* monoclinic Al2SnBr8 in C2/m, monoclinic: r2SCAN+rVV10 theoretical band gap 3.32 eV
* C10H10Cl2N6O2Zn in P21/m: r2SCAN+rVV10 shifted to the HSE06 gap static refractive index n(0) 1.78, ion-clamped dielectric constant 3.16, refractive index at a wavelength of 589 nm 1.82, birefringence Δn at long wavelengths 0.240, birefringence at 589 nm 0.267, Abbe coefficient 22
* columbite-type SnO2: r²SCAN ratio of bulk modulus to shear modulus 2.19, longitudinal elastic wave velocity (vl) 6.77 km/s, sound velocity vT (shear mode) 3.61 km/s, vm 4.03 km/s, ΘD 526 K, κL,min 1.5 W m⁻¹ K⁻¹; vs experiment: SnO2 (P42/mnm): longitudinal speed of sound = 6.91 km/s (polycrystal, ultrasonic), mean speed of sound = 4.252 km/s (single crystal, Voigt-Reuss-Hill average of ultrasonic elastic constants), Debye temperature = 555 K (single crystal, from elastic constants, from ultrasonic elastic constants); SnO2 (cassiterite, P42/mnm): transverse speed of sound = 3.4 km/s (mean value for mineral)
* Li7Mg in Fm-3m: r²SCAN cell volume per atom 20.8 Å³ per atom
* orthorhombic Ni3Zn2 in Fdd2, orthorhombic: r²SCAN E_form -0.10 eV per atom
* orthorhombic Rh8Zn5B4 in Cmmm, orthorhombic: r²SCAN unscreened free-electron (Drude) plasma energy 3.95 eV, lowest principal unscreened plasma frequency 2.87 eV, lowest plasmon energy ħω_pl 16.80 eV, solar absorptance αs (opaque) 46 %, luminous transmittance T_lum for a 10 nm thin film 27 %, hyperbolic bandwidth 0.00 eV
* Zr4Cr4MnFe3 in Amm2: r²SCAN number of electrons in occupied 4d states per Zr atom 3.2, DOS-weighted average of E − EF over occupied Zr 4d states -1.90 eV, number of electrons in occupied 3d states per Cr atom 5.0, DOS-weighted average of E − EF over occupied Cr 3d states -2.08 eV, number of electrons in occupied 3d states per Mn atom 5.7, DOS-weighted average of E − EF over occupied Mn 3d states -2.38 eV
* tetragonal CoPtTaO6 in P42nm, tetragonal: r2SCAN + SOC spin splitting of the valence band 63 meV, SOC-induced conduction-band spin splitting 0.00 meV
* orthorhombic FeCl4 in Cmmm, orthorhombic: HSE highest Fe on-site moment magnitude within atom-centered spheres 3.87 μB, highest Cl on-site moment magnitude within atom-centered spheres 0.12 μB
* Y3P2Se in Immm: r²SCAN unscreened free-electron (Drude) plasma energy 4.33 eV, lowest principal unscreened plasma frequency 4.20 eV, lowest plasmon energy ħω_pl 1.44 eV, width of the transparency window above the plasmon 0.46 eV, solar absorptance αs (opaque) 59 %, luminous transmittance T_lum for a 10 nm thin film 62 %
* tetragonal ZrTa2Fe3 in P4/mmm, tetragonal: r²SCAN modulus of rigidity (G) 72.2 GPa, elastic modulus 191 GPa, negative ratio of transverse to axial strain 0.32, density 11.5 g/cm3, K 181 GPa, elastic anisotropy index Aᵁ 0.40
* cubic ScRuIrGa in F-43m, cubic: r²SCAN reflectance at 450 nm 34 %, reflectance at 550 nm 50 %, reflectance at 633 nm 48 %, reflectance at 650 nm 46 %
* orthorhombic ZrAuGaAl in Pmmm, orthorhombic: r²SCAN mean Bader basin volume V_Bader of Zr 14.5 Å³, mean Bader basin volume V_Bader of Au 24.7 Å³, mean Bader basin volume V_Bader of Ga 17.5 Å³, mean Bader basin volume V_Bader of Al 13.0 Å³
* Sr3Au3Sn8 in C2/m: r²SCAN E_form -0.42 eV per atom
* trigonal KBaMoF6 in P-31c, trigonal: r2SCAN+U ΔE_hull 44 meV per atom, density 4.12 g/cm3
* orthorhombic AgCrSnSe4 in Imma, orthorhombic: r²SCAN effective mass of electrons 0.20 m0
* orthorhombic Ta6Mo5Si in Immm, orthorhombic: r²SCAN plasma energy 4.03 eV, root-mean-square Fermi velocity 4.52 ×10⁵ m/s, ρ0 × λ 14.8 ×10⁻¹⁶ Ω m², smallest principal plasma frequency 3.64 eV, highest plasma frequency ωp in any direction 4.39 eV, resistivity–mean free path product along the best axis 12.0 ×10⁻¹⁶ Ω m²
* cubic Sr4HfP4 in P-43n, cubic: r2SCAN + SOC spin splitting of the valence band 0.00 meV, SOC-induced conduction-band spin splitting 0.00 meV
* trigonal NiRh2Pd2 in P-3m1, trigonal: r²SCAN plasma energy 6.07 eV, root-mean-square Fermi velocity 4.20 ×10⁵ m/s, ρ0 × λ 6.63 ×10⁻¹⁶ Ω m², smallest principal plasma frequency 4.63 eV, highest plasma frequency ωp in any direction 6.68 eV, resistivity–mean free path product along the best axis 5.30 ×10⁻¹⁶ Ω m²
* cubic Np3As4 in I-43d, cubic: r²SCAN largest sphere-integrated spin magnetisation 3.45 μB, average spin splitting in the highest 1 eV of occupied states 0.021 eV, mean spin splitting ⟨ΔEs⟩ of the empty bands (lowest 1 eV) 0.057 eV, maximum spin polarisation of the current 20 %; vs experiment: ordered moment = 1.7 μB (for Np, 0 K, Mössbauer spectroscopy)
* Cs2K3IrO6 in C2/m: r²SCAN first-neighbor distance r(Ir–O) 1.90 Å, first-neighbor distance r(K–O) 2.57 Å, first-neighbor distance r(Cs–O) 2.92 Å
* monoclinic Ni3GeSe5 in P2/m, monoclinic: r²SCAN first-neighbor distance r(Ni–Se) 2.37 Å, first-neighbor distance r(Ni–Ge) 2.45 Å
* rhombohedral Y4IrPd2 in R-3m, rhombohedral: r²SCAN Fermi-level density of states g(EF) in the presence of SOC 0.39 per eV per atom
* hexagonal Hf3Zr3RhSb2 in P-62m, hexagonal: r²SCAN (remark: metallic, and in good metals electrons carry most of the heat) ratio of bulk modulus to shear modulus 1.78, longitudinal elastic wave velocity (vl) 4.76 km/s, sound velocity vT (shear mode) 2.70 km/s, vm 3.00 km/s, ΘD 322 K, κL,min 0.73 W m⁻¹ K⁻¹
* orthorhombic BiI2F in Immm, orthorhombic: r2SCAN+rVV10 cell volume per atom 35.2 Å³ per atom
* orthorhombic HfTi12Sn3 in Pmmm, orthorhombic: r²SCAN Hf 5d contribution to N(EF) in states per eV per Hf atom 0.46, Ti 3d contribution to N(EF) in states per eV per Ti atom 0.81, Sn 5s contribution to N(EF) in states per eV per Sn atom 0.014, Sn 5p contribution to N(EF) in states per eV per Sn atom 0.14
* monoclinic La2Ni7Al3 in P2/m, monoclinic: r²SCAN E_form -0.45 eV per atom
* RbZrP2Se7 in C2: r2SCAN+rVV10 D(EF) 0.092 per eV per atom
* CrB-type YbSi: r²SCAN reflectance at 450 nm 38 %, reflectance at 550 nm 39 %, reflectance at 633 nm 35 %, reflectance at 650 nm 36 %
* orthorhombic Ce2UN4 in Pbam, orthorhombic: r²SCAN D(EF) 0.83 per eV per atom
* rhombohedral La3Rh8Pt in R-3m, rhombohedral: r²SCAN resistivity × MFP, worst axis 17.9 ×10⁻¹⁶ Ω m²
* monoclinic NiCo(TeO3)2 in C2, monoclinic: r2SCAN+U saturation magnetization 0.081 T